Calculated properties

- InTi (P4/mmm), on the lattice of MnIn: GGA-PBEsol D(E) averaged from about 0.2 eV below to about 0.2 eV above EF 0.718 states/eV per atom, ⟨vF⟩ 3.954 10⁵ m/s
- B1 TaC, +3% uniaxial strain along [111]: r²SCAN D(E) averaged from about 0.2 eV below to about 0.2 eV above EF 0.305 states/eV per atom, ⟨vF⟩ 9.773 10⁵ m/s, σ_uniaxial (tensile > 0) 13.59 GPa
- NbVCN (R3̄m): GGA-PBEsol D(E) averaged from about 0.2 eV below to about 0.2 eV above EF 0.446 states/eV per atom, G_Hill 173.5 GPa, Young's modulus E in the Hill approximation 439.7 GPa, C11 553.0 GPa, C12 192.4 GPa, C13 202.9 GPa
- SnAu₂Cu₃ (C2/m), -3% biaxial strain in the (010) plane: r²SCAN D(E) averaged from about 0.2 eV below to about 0.2 eV above EF 0.297 states/eV per atom
- FeBiO₃ (R3̄c): vdW-DF2 D(E) averaged from about 0.2 eV below to about 0.2 eV above EF 0.711 states/eV per atom, spin polarization ratio near the Fermi energy -64.17 %, largest on-site spin moment 2.852 μB; vs lab value: FeBiO3 (rhombohedrally distorted perovskite, R3c): ordered moment 4.11 μB (single crystal, for Fe)
- ZnPtBa (P6₃/mmc): r²SCAN D(E) averaged from about 0.2 eV below to about 0.2 eV above EF 0.417 states/eV per atom
- SnAg₅ (C2): LDA (VWN) D(E) averaged from about 0.2 eV below to about 0.2 eV above EF 0.283 states/eV per atom
- Cr₂LuSi₂ (I4/mmm): WC D(E) averaged from about 0.2 eV below to about 0.2 eV above EF 0.441 states/eV per atom, largest on-site spin moment 1.607 μB